## Ga3 In1 Te4 (space group P3m1)
rVV10 results
volume: 33 Å³ per atom

## β-CuPd, ε$_{biax}$ = +1% in the (001) plane
PBEsol results
mean Fermi velocity: 3.654 10⁵ m/s
energy relative to the unstrained cell: 0.822 meV/atom
mean in-plane stress, positive in tension: 1.019 GPa

## Ge7 Pb1 (space group Amm2)
rev-vdW-DF2 results
formation energy: 0.1 eV per atom

## CrOCl (chromium(III) oxide chloride), 2D sheet
MACE-MPA-0 (machine-learned potential) results
mean in-plane Young's modulus of the sheet: 117.0 N/m

## WS$_2$ (tungsten(IV) sulfide) (space group P6$_3$/mmc)
r²SCAN+D3(BJ)-ATM results
volume: 18 Å³ per atom
measured: volume = 17.68 Å³/atom (diffraction)

## Ag1 Ni2 Sn1 (space group Fm$\bar{3}$m)
PBE results
volume: 15 Å³ per atom

## As2 Pd2 Sr1 (space group I4/mmm)
PBE results
density of states within about 0.2 eV of the Fermi level: 0.407 states/eV per atom

## Cl1 Na3 O1 (space group Pm$\bar{3}$m)
LDA results
remark: without LO-TO splitting
highest zone-center phonon: 446 cm⁻¹

## MnCoAgSn (space group F-43m), -1.6% uniaxial strain along [111]
LDA results
volume: 14 Å³ per atom

## Hf1 O8 Ti2 V1 (space group Cmmm)
PBE results
remark: doubtful: it includes the strain energy of another functional's geometry
formation energy: -3.0 eV per atom

## Mo1 N2 Ru1 (space group P$\bar{3}$m1)
MACE-MPA-0 (machine-learned potential) results
formation energy: 0.1 eV per atom

## Hg1 S4 Zn3 (space group P3m1)
r²SCAN results
lattice constant a: 3.881 Å
lattice constant c: 25.80 Å
density: 5.179 g/cm³
mean distance to the nearest neighbour: 2.353 Å
shortest distance from Zn to its first shell of neighbours: 2.312 Å
longest distance from Zn to its first shell of neighbours: 2.366 Å